DFT results

Calculations on B2 AlIr (Pm-3m, cubic) with GGA-PBEsol yield a ⟨vF⟩ of 4.586 10⁵ m/s.

Calculations on Hf replacing Zr (HfZr) in ZrO2 (P4_2/nmc, tetragonal) (substituted fraction x = 1/8) with r²SCAN (remark: doubtful) yield an average distance from the dopant site to its 4 nearest neighbors of 2.051 angstrom.

Calculations on a two-dimensional (2D) nanosheet of Ge2SSe (P2_1/m, monoclinic) (number of layers: 3) with rev-vdW-DF2 yield a VBM depth below vacuum of 4.88 eV. As measured, Ge2SSe (alloy, Pnma) has an ionisation energy of 5.6 eV (XPS).

With GGA-PBEsol, we obtain for antiperovskite Na3OCl a conduction-band effective mass of 0.35 m₀.

With PBE+D3, we obtain for CdSr (Pm-3m, cubic) a volume per atom of 33.2 Å3/atom. Experiment gives it a volume of 32.07 Å³/atom (diffraction).

Calculations on InTe-II(001) surface (thickness t = 15.7 Å) with revPBE yield a mean density of states in a window of roughly ±0.2 eV centred on EF of 0.496 states/eV per atom.

Calculations on Ni2FeMn(110) surface (Pmmm, orthorhombic) (thickness t = 6.3 Å) with optB88-vdW yield an E_vac − EF of 4.49 eV.

Calculations on NiRuHf2(110) surface (P4/mmm, tetragonal) (thickness t = 4.5 Å) with GGA-PBE yield an E_vac − EF of 3.85 eV.

With GGA-PBE, we obtain for CuCo(11-20) surface (P-6m2, hexagonal) (thickness t = 8.6 Å) a net magnetic moment μ of 0.79 Bohr magnetons per atom.

Calculations on I replacing Se (ISe) in 1T-PtSe2 (substituted fraction x = 1/18) with PET-OMat-S (machine-learned potential) (remark: doubtful: it includes the strain energy of another functional's geometry) yield a substitutional energy of 0.69 eV.

Calculations on the (11-20) surface of Cd2STe (R3m) (4.4 Å film) with GGA-PBE yield an average nearest-neighbour interatomic distance of 2.569 angstrom, a height difference between the highest and lowest nuclei in the film of 3.095 angstrom and a minimum atomic pair distance r_min of 2.489 angstrom.

Calculations on Ni2Pd (C2/c, monoclinic) with vdW-DF yield a mean density of states in a window of roughly ±0.2 eV centred on EF of 1.586 states/eV per atom, a spin polarization ratio near the Fermi energy of -80.57 % and a maximum atom-resolved spin moment of 0.716 μB.

With r²SCAN, we obtain for TaTiSi2(010) surface (P-6m2, hexagonal) (thickness t = 4.4 Å) (remark: doubtful: it includes the strain energy of another functional's geometry) a surface energy per unit area of 1.92 J m-2.

With SevenNet-0 (machine-learned potential), we obtain for the neutral F vacancy (VF) (3-fold site) in CaF2 (Pnma, orthorhombic) (24-atom simulation cell, F-rich chemical potentials) an E_f of 6.52 eV.

Calculations on PdCoGe2(100) surface (Pmn2_1, orthorhombic) (thickness t = 6.8 Å) with r²SCAN yield an E_vac − EF of 4.55 eV.

With GGA-PBEsol, we obtain for a sheet of AlBN2 a VBM depth below vacuum of 5.32 eV.